{"compound": "cubic Al4NbZr", "space_group": "F-43m", "method": "SCAN+rVV10", "density of states within about 0.4 eV of the Fermi energy [states/eV per atom]": 0.399}
{"compound": "monoclinic AlLuK2O4", "space_group": "P2/m", "method": "MVS", "theoretical band gap Eg [eV]": 4.07}
{"compound": "orthorhombic AlYO3", "space_group": "Imma", "system": "[100] axis strained uniaxially by -2%", "method": "r2SCAN", "lowest optical phonon frequency at Γ (imaginary shown as negative) [1/cm]": 93.80, "mean electronic dielectric constant ε∞": 3.937, "mean long-wavelength refractive index": 1.984, "experimental value": "unstrained AlYO3 (orthorhombic distorted perovskite (Pbnm), Pnma): electronic permittivity 3.625 (single crystal, along b, 300 K, spectroscopic ellipsometry); unstrained AlYO3 (orthorhombic, Pnma): refractive index 1.938 (single crystal, at 589 nm, birefringent)"}
{"compound": "rhombohedral HfPbO3", "space_group": "R3m", "system": "(0001) in-plane biaxial strain of -1.5%", "method": "WC", "theoretical lowest direct bandgap [eV]": 2.962, "experimental value": "unstrained HfPbO3 (perovskite, Pbam): band gap 3.4 eV (optical measurement)"}
{"compound": "Li2SiS3", "space_group": "Cmc21", "system": "at 2 GPa", "method": "HSE06", "volume [A^3/atom]": 18.7}
{"compound": "trigonal KRb2Cl3", "space_group": "P-3m1", "method": "HLE16", "me* [m_e]": 0.55}
{"compound": "tetragonal Zn2AuSrGe", "space_group": "I4mm", "method": "PBEsol", "ρ0λ within the basal plane [10⁻¹⁶ Ω m²]": 16.59, "out-of-plane (c-axis) ρλ product [10⁻¹⁶ Ω m²]": 12.55, "Voigt-Reuss-Hill Poisson ratio ν_VRH": 0.300, "longitudinal sound speed in the polycrystalline material [km s⁻¹]": 3.850, "isotropic aggregate VS [km s⁻¹]": 2.057, "elastic Debye temperature θD [K]": 252.1}
{"compound": "tetragonal ZrMo2CN2", "space_group": "I4/mmm", "method": "HSE06", "volume [A^3/atom]": 10.7}
{"compound": "rhombohedral YOCl", "method": "PBEsol+D3(BJ)", "volume [A^3/atom]": 18.3, "experimental value": "YOCl (P4/nmm): volume 16.75 Å³/atom (diffraction)"}
{"compound": "orthorhombic Al4PtRh3", "space_group": "Pmmm", "system": "3 GPa", "method": "PBEsol", "remark": "without LO-TO splitting", "top zone-centre optical mode [1/cm]": 344}
{"compound": "rhombohedral GaIn4As5", "space_group": "R3m", "method": "PET-MAD-S 1.6 (machine-learned potential)", "formation energy from the elements [eV atom⁻¹]": -0.38}
{"compound": "Ta2Al3", "space_group": "C2/m", "method": "HSE06", "formation energy from the elements [eV atom⁻¹]": -0.31, "experimental value": "Ta2Al3 (phase not stated): formation enthalpy -94.6 kJ/mol (298 K, Knudsen effusion mass spectrometry)"}
{"compound": "rhombohedral BiSn2SbSe5", "space_group": "R3m", "method": "LDA", "remark": "without LO-TO splitting", "top zone-centre optical mode [1/cm]": 197}
{"compound": "In3GaAl2As6", "space_group": "Pmm2", "method": "GW (G0W0 from r²SCAN)", "theoretical lowest direct bandgap [eV]": 1.268}
{"compound": "SrMgPt2Al", "space_group": "I-4m2", "method": "PBEsol", "B0 [GPa]": 92}
{"compound": "tetragonal Zn2NiCo3Sc6", "space_group": "I4mm", "method": "r2SCAN", "remark": "doubtful", "formation energy from the elements [eV atom⁻¹]": -0.40}
{"compound": "Ca2CuNiIn4", "space_group": "Amm2", "method": "LDA", "remark": "doubtful: it includes the strain energy of another functional's geometry", "formation energy from the elements [eV atom⁻¹]": -0.38}
{"compound": "InGa2P3", "space_group": "Imm2", "method": "PET-OMat-S (machine-learned potential)", "volume [A^3/atom]": 22.6}
{"compound": "tetragonal CdAg2Se4", "space_group": "I41/a", "method": "PBEsol", "formation energy from the elements [eV atom⁻¹]": -0.06}
{"compound": "tetragonal WCo2Si3", "space_group": "P-4m2", "method": "r2SCAN", "lowest optical phonon frequency at Γ (imaginary shown as negative) [1/cm]": 195.9}
{"compound": "Zr2CN", "space_group": "P3m1", "method": "r2SCAN", "density of states within about 0.4 eV of the Fermi energy [states/eV per atom]": 0.240}
{"compound": "InGa2SbAs4", "space_group": "Pmm2", "method": "PBEsol", "volume [A^3/atom]": 26.6}
{"compound": "orthorhombic Li5NaH4At2", "space_group": "C222", "method": "r²SCAN+D3(BJ)-ATM", "lowest optical phonon frequency at Γ (imaginary shown as negative) [1/cm]": 40.44, "mean electronic dielectric constant ε∞": 4.316, "mean long-wavelength refractive index": 2.078}
{"compound": "α-VIr", "space_group": "Cmmm", "system": "+1.2% uniaxial strain along [010]", "method": "HSE06", "volume [A^3/atom]": 13.5, "experimental value": "unstrained VIr (Cmmm): volume 13.67 Å³/atom (diffraction)"}